{"formula": "BiSbSe4", "sg": "P-6m2", "xc": "LDA", "calculated band gap [eV]": 0.00}
{"formula": "γ-GeTe", "sg": "Pnma", "experiment": "GeTe (Fm-3m): volume = 27.27 Å³/atom (diffraction)", "xc": "LDA", "remark": "doubtful", "mean atomic volume [Å³/atom]": 24.9}
{"formula": "Ni4SeTe3", "sg": "P-3m1", "case": "P-3m1 order with 25% unlike pairs", "xc": "MACE-MPA-0 (machine-learned potential)", "heat of formation [eV per atom]": -0.20}
{"formula": "Ga5PSb4", "sg": "P4/mmm", "xc": "r2SCAN", "calculated density [g/cc]": 6.618, "nearest-neighbor distance averaged over all atoms [Å]": 2.941, "unit cell dimension a [Å]": 3.628, "c lattice constant [Å]": 16.52, "avg. NN distance at the P site (10 neighbors) [Å]": 2.898}
{"formula": "InGaO3", "sg": "R32", "case": "-2.25% biaxial strain in the (10-10) plane", "xc": "PBE", "remark": "without LO-TO splitting", "ω_max(Γ) [cm^-1]": 628}
{"formula": "KLaHf2O6", "sg": "I-42m", "case": "+3% uniaxial strain along [001]", "xc": "PBEsol", "mean atomic volume [Å³/atom]": 13.6}
{"formula": "HfTaNbN3", "sg": "I4mm", "xc": "PBEsol", "calculated density [g/cc]": 12.66, "nearest-neighbor distance averaged over all atoms [Å]": 2.171, "unit cell dimension a [Å]": 3.122, "c lattice constant [Å]": 13.31, "avg. NN distance at the N site (6 neighbors) [Å]": 2.213}
{"formula": "CuCrS2", "sg": "R3m", "experiment": "ordered moment = 2.37 μB (for Cr, by neutron diffraction)", "xc": "revPBE", "highest spin moment of any atom [μ_B]": 2.726}
{"formula": "GaN", "sg": "P-6m2", "experiment": "GaN (wurtzite, P63mc): bulk modulus = 195 GPa", "xc": "rev-vdW-DF2", "compression modulus [GPa]": 86}
{"formula": "Ta3VSe10", "sg": "Amm2", "xc": "r2SCAN", "maximum first-shell bond length around selenium [Å]": 2.622}
{"formula": "PbMg2SSe2", "sg": "P-3m1", "xc": "PBE", "mean atomic volume [Å³/atom]": 22.8}
{"formula": "Pb3Ge5", "sg": "Cm", "xc": "r2SCAN", "DOS at EF [states/eV per atom]": 0.169}
{"formula": "In2GaAlP4", "sg": "P-4m2", "case": "+1% biaxial strain in the (001) plane, other dimensions held", "xc": "PBEsol", "calculated lowest direct band-gap energy E_dir [eV]": 1.154}
{"formula": "CdHgPCl", "sg": "Pmm2", "case": "-1.2% biaxial strain in the (010) plane", "xc": "PBE", "lowest optical-branch frequency at the BZ center (negative for an imaginary mode) [cm^-1]": 52.04}
{"formula": "LaLuAl2O6", "sg": "Pmma", "case": "Pmma order with 67% unlike pairs", "xc": "vdW-DF-C09", "remark": "doubtful: it includes the strain energy of another functional's geometry", "energy relative to the Imm2 ordering [meV/atom]": 10.41}
{"formula": "MgZnTe2", "sg": "P3m1", "xc": "HSE06@PBE", "calculated band gap [eV]": 2.14}
{"formula": "HfSn3S8", "sg": "R-3m", "xc": "PBE", "unit cell dimension a [Å]": 7.465, "c lattice constant [Å]": 18.11, "calculated density [g/cc]": 4.510, "nearest-neighbor distance averaged over all atoms [Å]": 2.585, "shortest Hf–X distance (X in the first shell) [Å]": 2.577, "maximum first-shell bond length around hafnium [Å]": 2.577}
{"formula": "WMo2S6", "sg": "Cm", "case": "+1.5% uniaxial strain along [010], other dimensions held", "xc": "GFN1-xTB (tight binding)", "E(ε) − E(0) [meV/atom]": 2.043, "uniaxial stress (+ tensile, − compressive) [GPa]": 2.447}
{"formula": "ZnSiCl6", "sg": "R-3", "xc": "MACE-MPA-0 (machine-learned potential)", "compression modulus [GPa]": 24}
{"formula": "MoGe", "sg": "P213", "case": "+2% biaxial strain in the (001) plane", "xc": "MACE-MPA-0 (machine-learned potential)", "mean atomic volume [Å³/atom]": 15.9}
{"formula": "Na2TaNbO6", "sg": "R3", "case": "-0.5% uniaxial strain along [0001]", "xc": "PBE", "average lateral strain [%]": 0.116}
{"formula": "NiSi2", "sg": "Fm-3m", "case": "+1.5% shear strain between [001] and [110]", "xc": "GFN1-xTB (tight binding)", "lowest optical-branch frequency at the BZ center (negative for an imaginary mode) [cm^-1]": 174.2}
{"formula": "HfNbSe4", "sg": "P2/m", "xc": "PBE+D3(BJ)", "calculated density [g/cc]": 7.319, "nearest-neighbor distance averaged over all atoms [Å]": 2.617, "unit cell dimension a [Å]": 6.063, "unit-cell parameter b [Å]": 3.555, "c lattice constant [Å]": 6.182, "β (conventional cell) [deg]": 90.06}
{"formula": "Sn4SiGe5", "sg": "Imm2", "xc": "rev-vdW-DF2", "heat of formation [eV per atom]": 0.07}